Bi₃SbTe₆, two-dimensional crystal | PBE0@PBE | theoretical widest gap near the Fermi level 1.823 eV | theoretical gap between filled and empty levels 1.823 eV
GaSe, Ge substituting for Ga in a sheet, 1 in 18 | GGA-PBE (remark: doubtful: the moment doesn't fit the electron count, so bands are partly filled on this k-mesh) | theoretical widest gap near the Fermi level 1.246 eV | theoretical gap between filled and empty levels 0.000 eV
rhombohedral GeSb₂S₄ [R3m], Se substitutional on S (Se_S) (site 2 of 4), 1 out of 16 | HSE06@PBE (remark: doubtful: the step to a band edge, which was taken from another method's bands, may not hold here) | theoretical widest gap near the Fermi level 0.202 eV | theoretical gap between filled and empty levels 0.202 eV
hexagonal WMoS₄ [P-6m2], at a (0001) biaxial strain of +2.25% | r²SCAN | theoretical widest gap near the Fermi level 0.572 eV | theoretical gap between filled and empty levels 0.572 eV; vs measured: unstrained WMoS4 (alloy, P63/mmc): band gap 1.4 eV (photoluminescence at ambient conditions)